Computed values

- AlN4Sc3 in Pm, #6, +1% [100] uniaxial strain: CHGNet 0.3.0 (machine-learned potential) V/N 12.7 Å³ per atom
- Fe5Ni3 in C222, #21: SevenNet-0 (machine-learned potential) V/N 11.4 Å³ per atom
- MgO2Zn in P3m1, #156, P3m1 configuration, 33% heteroatomic pairs: SevenNet-0 (machine-learned potential) V/N 12.3 Å³ per atom
- CoNi3Si8 in Cmmm, #65: DFT-PBEsol V/N 12.8 Å³ per atom
- AuLiTe in Fddd, #70, -3% [010] uniaxial strain: PET-OMAD-S (machine-learned potential) V/N 25.3 Å³ per atom
- PbS2Zn in R-3m, #166, biaxially strained by -4.5% in the (0001) plane: rev-vdW-DF2 V/N 24.3 Å³ per atom
- polar orthorhombic zirconium(IV) oxide: DFT-PBEsol V/N 11.2 Å³ per atom; vs measured: volume = 11.28 Å³/atom (diffraction)
- Ba2O6SnTi in P4/mmm, #123: SevenNet-0 (machine-learned potential) V/N 13.9 Å³ per atom